Simulation summary

[MACE-MPA-0 (machine-learned potential)] zinc-blende GaN (F-43m), -0.75% biaxial strain in the (001) plane: V/N = 11.6 Å3/atom [measured: unstrained GaN (P63mc): volume = 11.52 Å³/atom (diffraction)]
[revPBE+SOC] HfMoN2 (P-6m2): density of electronic states g(E) within roughly 0.2 eV on either side of the Fermi level = 0.278 states/eV per atom, mean Fermi velocity ⟨vF⟩ = 2.283 10⁵ m/s
[SCAN] cubic lanthanum aluminum oxide, under uniaxial strain of +2% in the [110] direction, other dimensions fixed (remark: doubtful): directionally averaged hole effective mass (harmonic mean) = 0.931 m₀
[MACE-MPA-0 (machine-learned potential)] BaSrZr2O6 (Amm2), +2.4% biaxial strain in the (100) plane: V/N = 15.6 Å3/atom
[PBE] luzonite AlGa3As4 (P-43m): ν (Hill average) = 0.234, HV (empirical estimate) = 6.135 GPa, longitudinal wave speed cL in a polycrystal = 4.997 km/s, shear sound speed (polycrystalline) = 2.943 km/s, elastic-constant Debye temperature TD = 338.0 K
[PET-OMat-S (machine-learned potential)] ordered Mg1.5Cd1.5P2 (P-42m, No. 111): softest optical mode frequency at q = 0 (negative if unstable) = -68.77 cm-1
[SevenNet-l3i5 (machine-learned potential)] TiTaSi4 (Amm2): heat of formation = -0.50 eV/atom
[PET-OMAD-S+D3(BJ) (machine-learned potential)] barium strontium tin oxide BaSr2Sn3O9 (P4/mmm, No. 123), ε_biax = +1.6% in the (001) plane: V/N = 13.7 Å3/atom
[PBE] MnVAs2Br2 (Pm, No. 6), under an applied pressure of 1.5 GPa: density of electronic states g(E) within roughly 0.2 eV on either side of the Fermi level = 0.480 states/eV per atom, spin polarization near the Fermi level = -9.87 %, largest local magnetic moment (spin contribution) = 2.685 μ_B
[PET-MAD-S 1.6 (machine-learned potential)] Sc2InAlN4 (P2/m): heat of formation = -1.38 eV/atom
[PW91] HgNb2 (P63/mmc), on the lattice of MgNb2: density of electronic states g(E) within roughly 0.2 eV on either side of the Fermi level = 0.597 states/eV per atom
[PBE+D3(BJ)] 1T-SnSe2 (P-3m1), +4.5% shear strain between [11-20] and [1-100]: average nearest-neighbor distance = 2.699 Å, shortest Sn–neighbor distance in the first coordination shell = 2.699 Å, longest Sn bond length in the first coordination shell = 2.756 Å
[GLLB-SC] ordered GaSe0.5S0.5 (P-6m2, No. 187): directionally averaged hole effective mass (harmonic mean) = 0.366 m₀
[r²SCAN] beta-Ti3Au, ε_biax = -2% in the (001) plane: calculated density = 8.828 g/cm^3, average nearest-neighbor distance = 2.580 Å, shortest Ti–neighbor distance in the first coordination shell = 2.476 Å, longest Ti bond length in the first coordination shell = 3.130 Å, εzz (z normal to the (001) plane) = 1.348 %
[MACE-MPA-0 (machine-learned potential)] Au2Bi (Fd-3m): V/N = 22.3 Å3/atom [measured: volume = 20.87 Å³/atom (diffraction)]
[PBEsol] ordered Ge0.5Si0.5O2 (P21212, No. 18): me* = 0.33 m₀